PBEsol predicts that Zn3Sn2Te2O3 (space group #1) has a shear sound speed (polycrystalline) of 1.727 km/s and a Debye temperature ΘD from the average sound velocity of 212.3 K.
LDA gives NbCoMnSi2 (space group #119) (remark: not the ground state; doubtful) a shear sound speed (polycrystalline) of 3.260 km/s and a Debye temperature ΘD from the average sound velocity of 469.2 K.
PBEsol gives MgNi8 (space group #139) (lattice parameters set to Ni8Al values) a shear sound speed (polycrystalline) of 3.420 km/s and a Debye temperature ΘD from the average sound velocity of 517.9 K.
PBEsol predicts that ScNa2SbTe4 (space group #10) has a shear sound speed (polycrystalline) of 1.952 km/s and a Debye temperature ΘD from the average sound velocity of 208.8 K.
PBEsol gives Al4InSb2As3 (space group #119) a shear sound speed (polycrystalline) of 2.713 km/s and a Debye temperature ΘD from the average sound velocity of 302.3 K.
PBEsol predicts that KAsH4 (space group #5) has a shear sound speed (polycrystalline) of 1.723 km/s and a Debye temperature ΘD from the average sound velocity of 234.2 K.
HSE06 gives NbB2 (space group #194) (lattice parameters set to WB2 values) (remark: doubtful) a shear sound speed (polycrystalline) of 6.225 km/s and a Debye temperature ΘD from the average sound velocity of 982.7 K. In the lab, unstrained NbB2 (P6/mmm) shows a Debye temperature of 846 K (polycrystal, calorimetric, low-temperature specific heat).
SevenNet-0+D3(BJ) (machine-learned potential) predicts that ZrHf3O8 (space group #9) has a shear sound speed (polycrystalline) of 2.832 km/s and a Debye temperature ΘD from the average sound velocity of 437.8 K.
PBEsol gives MgPbSeTe (space group #31) a shear sound speed (polycrystalline) of 1.752 km/s and a Debye temperature ΘD from the average sound velocity of 188.2 K.
PET-OMat-S (machine-learned potential) predicts that Pt3PdLa4Si4 (space group #1) (ordered variant in P1) has a shear sound speed (polycrystalline) of 1.764 km/s and a Debye temperature ΘD from the average sound velocity of 210.2 K.
SevenNet-0 (machine-learned potential) predicts that CuPbF6 (space group P-3) (remark: doubtful: it relaxed to a cell whose proportions differ from the given one's by over 8%) has a shear sound speed (polycrystalline) of 1.663 km/s and a Debye temperature ΘD from the average sound velocity of 216.2 K.
PBEsol predicts that HgCd2MgS4 (space group #121) has a shear sound speed (polycrystalline) of 1.860 km/s and a Debye temperature ΘD from the average sound velocity of 215.4 K.
SevenNet-0 (machine-learned potential) gives Hf6C2B (space group #163) a shear sound speed (polycrystalline) of 1.969 km/s and a Debye temperature ΘD from the average sound velocity of 256.0 K.
PET-OMAD-S (machine-learned potential) predicts that AuAgTa3 (space group #8) has a shear sound speed (polycrystalline) of 1.938 km/s and a Debye temperature ΘD from the average sound velocity of 251.4 K.
r²SCAN gives Sr2HfS4 (space group Pbam) a shear sound speed (polycrystalline) of 2.631 km/s and a Debye temperature ΘD from the average sound velocity of 298.2 K.
r²SCAN gives CuPt2Cr (space group #123) a shear sound speed (polycrystalline) of 2.555 km/s and a Debye temperature ΘD from the average sound velocity of 353.6 K.
r²SCAN predicts that Ca2CdTe3 (space group Immm) (on the lattice of Ca2MgTe3) has a shear sound speed (polycrystalline) of 2.168 km/s and a Debye temperature ΘD from the average sound velocity of 230.2 K.
PBEsol predicts that OsMn3Y2Si4 (space group #115) has a shear sound speed (polycrystalline) of 3.495 km/s and a Debye temperature ΘD from the average sound velocity of 464.2 K.
PBEsol predicts that InSiP (space group #160) has a shear sound speed (polycrystalline) of 3.093 km/s and a Debye temperature ΘD from the average sound velocity of 358.1 K.
PET-OMat-S (machine-learned potential) predicts that MgCu2In2S5 (space group P1) (P1 order) has a shear sound speed (polycrystalline) of 2.373 km/s and a Debye temperature ΘD from the average sound velocity of 282.5 K.
PET-OMAD-S (machine-learned potential) gives Hg2GeSiAs4 (space group #1) a shear sound speed (polycrystalline) of 1.724 km/s and a Debye temperature ΘD from the average sound velocity of 197.5 K.
r²SCAN gives PdCs2O2 (space group #71) a shear sound speed (polycrystalline) of 1.924 km/s and a Debye temperature ΘD from the average sound velocity of 234.3 K.
PBEsol predicts that Ni2CoAl3 (space group P3m1) has a shear sound speed (polycrystalline) of 3.436 km/s and a Debye temperature ΘD from the average sound velocity of 493.2 K.
r²SCAN gives Cu4EuP3 (space group #123) a shear sound speed (polycrystalline) of 2.879 km/s and a Debye temperature ΘD from the average sound velocity of 387.8 K.
HSEsol gives MnSrAs (space group #129) (under 4.5 GPa pressure) (remark: doubtful: it relaxed to a cell whose proportions differ from the given one's by over 8%) a shear sound speed (polycrystalline) of 2.780 km/s and a Debye temperature ΘD from the average sound velocity of 328.9 K.
PET-OMAD-S (machine-learned potential) predicts that MgY2Ag (space group Ima2) (remark: doubtful: it relaxed to a cell whose proportions differ from the given one's by over 8%) has a shear sound speed (polycrystalline) of 1.962 km/s and a Debye temperature ΘD from the average sound velocity of 225.0 K.
PBEsol predicts that Pt2NbW (space group #65) (lattice parameters set to WMoPt2 values) has a shear sound speed (polycrystalline) of 2.938 km/s and a Debye temperature ΘD from the average sound velocity of 395.8 K.
r²SCAN gives MgBe3S3Se (space group Pmm2) a shear sound speed (polycrystalline) of 4.038 km/s and a Debye temperature ΘD from the average sound velocity of 520.1 K.
PBEsol gives TaTl2CsSe4 (space group #121) (remark: doubtful) a shear sound speed (polycrystalline) of 0.976 km/s and a Debye temperature ΘD from the average sound velocity of 102.1 K.
PET-OMAD-S (machine-learned potential) predicts that SnZnAs2 (space group #40) has a shear sound speed (polycrystalline) of 2.262 km/s and a Debye temperature ΘD from the average sound velocity of 256.7 K. When SnZnAs2 (I-42d) is measured, the transverse speed of sound is 2.49 km/s and the Debye temperature is 271 K (from data near 4 K, thermal conductivity).
HSE06 gives Cu3V (space group #194) (remark: not the ground state) a shear sound speed (polycrystalline) of 2.362 km/s and a Debye temperature ΘD from the average sound velocity of 333.7 K.
PBEsol gives Ti3NbRu3Co (space group P4mm) a shear sound speed (polycrystalline) of 3.188 km/s and a Debye temperature ΘD from the average sound velocity of 439.9 K.